DFT results

[r2SCAN meta-GGA] ScCl2F (Immm) (remark: without LO-TO splitting): highest phonon wavenumber at q = 0 (without LO–TO splitting) = 439 cm-1
[r2SCAN+rVV10] K8Li5Be7AlF30 (Pmm2) (remark: without LO-TO splitting): highest phonon wavenumber at q = 0 (without LO–TO splitting) = 941 cm-1
[r2SCAN+rVV10] monoclinic HgI2O6 (P21/c) (remark: without LO-TO splitting): highest phonon wavenumber at q = 0 (without LO–TO splitting) = 786 cm-1
[HSE06 hybrid DFT] monoclinic NbYO4 (P2/c) (remark: without LO-TO splitting): highest phonon wavenumber at q = 0 (without LO–TO splitting) = 825 cm-1; vs experimental value: NbYO4 (M fergusonite (monoclinic), C2/c): highest zone-centre phonon = 815 cm⁻¹ (powder, Raman-active modes only, Raman spectroscopy)
[r2SCAN+rVV10] SrS4O13 (C2/c) (remark: without LO-TO splitting): highest phonon wavenumber at q = 0 (without LO–TO splitting) = 1403 cm-1
[r2SCAN meta-GGA] orthorhombic PtCuPS2 (Cmc21) (remark: without LO-TO splitting): highest phonon wavenumber at q = 0 (without LO–TO splitting) = 481 cm-1
[r2SCAN meta-GGA] hexagonal AgBr (P63/mmc) (remark: without LO-TO splitting): highest phonon wavenumber at q = 0 (without LO–TO splitting) = 128 cm-1; vs experimental value: AgBr (Fm-3m): highest zone-centre phonon = 79 cm⁻¹ (290 K, far-infrared reflection)
[r2SCAN+rVV10] RbI2O5F (Pc) (remark: without LO-TO splitting): highest phonon wavenumber at q = 0 (without LO–TO splitting) = 857 cm-1
[r2SCAN meta-GGA] orthorhombic ZnTb2BaO5 (Pnma) (remark: without LO-TO splitting): highest phonon wavenumber at q = 0 (without LO–TO splitting) = 601 cm-1
[r2SCAN meta-GGA] CsLi2(OH)3 (P21/m) (remark: without LO-TO splitting): highest phonon wavenumber at q = 0 (without LO–TO splitting) = 3821 cm-1
[r2SCAN meta-GGA] monoclinic VRbTeO6 (C2) (remark: without LO-TO splitting): highest phonon wavenumber at q = 0 (without LO–TO splitting) = 969 cm-1
[r2SCAN meta-GGA] CsPaO3 (Pm-3m) (remark: without LO-TO splitting): highest phonon wavenumber at q = 0 (without LO–TO splitting) = 326 cm-1
[r2SCAN meta-GGA] α-quartz-type BAsO4 (remark: without LO-TO splitting): highest phonon wavenumber at q = 0 (without LO–TO splitting) = 1115 cm-1
[HSE06 hybrid DFT] strontiofluorite (SrF2) (remark: without LO-TO splitting): highest phonon wavenumber at q = 0 (without LO–TO splitting) = 280 cm-1; vs experimental value: highest zone-centre phonon = 383 cm⁻¹ (fluorite, 300 K)
[r2SCAN meta-GGA] tetragonal ThNCl (P4/nmm) (remark: without LO-TO splitting): highest phonon wavenumber at q = 0 (without LO–TO splitting) = 571 cm-1
[r2SCAN+rVV10] orthorhombic ScHgRbSe3 (Cmcm) (remark: without LO-TO splitting): highest phonon wavenumber at q = 0 (without LO–TO splitting) = 247 cm-1